When TaNbCuAl3 [R3m] (-1% uniaxial strain along [1-100]) is calculated with HSE06, the volume is 14.8 A^3/atom.
When SrPtO3 [Cmcm] is calculated with r²SCAN, the volume is 12.5 A^3/atom.
When HfTa3Ga2N2 [P3m1] is calculated with PBEsol, the volume is 13.9 A^3/atom.
We ran PBEsol on MgC2 [P42/mnm] and found that its volume is 12.6 A^3/atom.
We ran PBEsol on SnPbGe2 [P-4m2] and found that its volume is 30.0 A^3/atom.
We ran r²SCAN on Ba2LuFeO6 [Fm-3m] (remark: not the ground state) and found that its volume is 13.4 A^3/atom.
When ZnSiN2 [I-42d] (at 5 GPa) is calculated with r²SCAN, the volume is 10.0 A^3/atom.
We ran WC on RbAg2RhF6 [R-3] and found that its volume is 16.5 A^3/atom.
When ScPtPdZn [I-4m2] is calculated with HSE06, the volume is 15.7 A^3/atom.
We ran PBEsol on MoNi3 [P63/mmc] and found that its volume is 11.5 A^3/atom. Experimentally, MoNi3 (Pmmn) has a volume of 11.90 Å³/atom (diffraction).
When Ag5Sn [P-62m] is calculated with r2SCAN+D3(BJ), the volume is 17.8 A^3/atom.
We ran LDA on CoPS [Pmn21] (+2% uniaxial strain along [100]) and found that its volume is 13.0 A^3/atom.
We ran r²SCAN on InGa2AlP2As2 [Cm] and found that its volume is 22.8 A^3/atom.
When V4CrMo5 [Amm2] is calculated with MACE-MPA-0 (machine-learned potential), the volume is 14.4 A^3/atom.
When D022 TiAl3 [I4/mmm] is calculated with LAK, the volume is 15.8 A^3/atom.
When AgZnInS3 [Cm] is calculated with r2SCANh, the volume is 22.8 A^3/atom.
When PdPt3Zn4 [P4/mmm] is calculated with r2SCAN+D3(BJ)-ATM+SOC, the volume is 14.0 A^3/atom.
When wurtzite-derived Zn2SbN3 [Cmc21] is calculated with PET-OMAD-S (machine-learned potential), the volume is 12.9 A^3/atom.
When Ti2PtSi2 [C2/m] is calculated with r²SCAN, the volume is 14.9 A^3/atom.
When MoPd5 [P-62m] is calculated with r²SCAN, the volume is 14.8 A^3/atom.
We ran MACE-MPA-0 (machine-learned potential) on ordered Si0.25Ge0.75 [R3m] and found that its volume is 22.5 A^3/atom.
We ran PBEsol on Ru3CuAl4 [P4/mmm] and found that its volume is 13.1 A^3/atom.
When In5P4Sb [Cm] (+2% uniaxial strain along [100]) is calculated with PBEsol, the volume is 27.3 A^3/atom.
When PbSn4Te5 [R-3m] is calculated with r²SCAN, the volume is 32.9 A^3/atom.